First-principles data

r2SCAN+U run on Au2Cu2O4Ti (P42/n, No. 86) finished: volume = 18.1 A^3/atom
r2SCAN+rVV10 run on indium antimonide (Pmma, No. 51) finished: volume = 35.7 A^3/atom; vs lab value: InSb (F-43m): volume = 34.12 Å³/atom (diffraction)